Computed values

With DFT (r2SCAN), we obtain for a Hf₂PdSi₂(100) slab (C2/m, #12) (13.4 Å thick film) a theoretical bandgap energy of 0.00 eV.
With hybrid DFT (HSE06), we obtain for an Y₂Rh₂Au(100) slab (P4/mbm, #127) (10.7 Å thick film) a theoretical bandgap energy of 0.00 eV.
Calculations on a 2D slab of ordered W₀.₅Mo₀.₅S₂ (Cmm2, #35) (4-layer) with HSE06+D3(BJ) yield a theoretical bandgap energy of 1.59 eV. In the lab, W0.5Mo0.5S2 (alloy, P63/mmc) shows an optical gap of 1.87 eV (1 layer, reflectance contrast at room temperature).
With hybrid DFT (HSE06), we obtain for YAu2Ga2 (P4/nmm) a theoretical bandgap energy of 0.00 eV.